At the r²SCAN, against HSE06's band edges level, Pd incorporated on the Si sublattice in 4H-SiC (P6₃mc, #186) shows a depth of the donor charge transition level from the CBM of 1.96 eV, an acceptor ionization energy ΔEA from the valence band edge of 1.70 eV and a depth ΔE of the deepest defect level from the closer of Ec and Ev of 1.44 eV. At the r2SCAN level, the Dy₂Cu₁₂Ga₅(213̄1) surface (R3̄m, #166) shows a surface energy σ of 1.41 J/m². According to r²SCAN+U, the (010) surface of Mg3Ni3MnO8 (C2/m) has a surface energy σ of 1.16 J/m². At the r²SCAN+rVV10 level, Co(SCN)₂ (C2/m, #12) shows a volume of 15.0 Å³/atom. Measurements on it find a volume of 16.72 Å³/atom (300 K, diffraction).